DFT results

With PBEsol+D3(BJ), we obtain for MgCd2Sn3O6 in P1 a theoretical largest gap near E_F of 1.386 eV and a theoretical energy gap between occupied and unoccupied states of 1.386 eV.

Calculations on a Pb_Hf center in cotunnite HfO2 in Pnma (substituted fraction x = 1/8) with HSE06 yield a theoretical largest gap near E_F of 2.930 eV and a theoretical energy gap between occupied and unoccupied states of 2.930 eV. As measured, undoped HfO2 (P21/c) has a band gap of 5.9 eV.

Calculations on an Ag_Ti center in TiO2-II (substituted fraction x = 1/8) with HSE06 yield a theoretical largest gap near E_F of 1.843 eV, a theoretical energy gap between occupied and unoccupied states of 1.046 eV, a net spin magnetisation per cell of 1 μB and a highest spin magnetic moment among all atomic sites of 0.359 μB. Experiment gives TiO2 (Pbcn) a band gap of 3.18 eV (powder, nanostructure, valence-loss EELS and UV-VIS diffuse reflectance).

Calculations on a Na_Li center (site 1 of 2) in Li2BeSiTe4 in I-4 (substituted fraction x = 1/8) with PBEsol yield a theoretical largest gap near E_F of 1.401 eV and a theoretical energy gap between occupied and unoccupied states of 1.401 eV.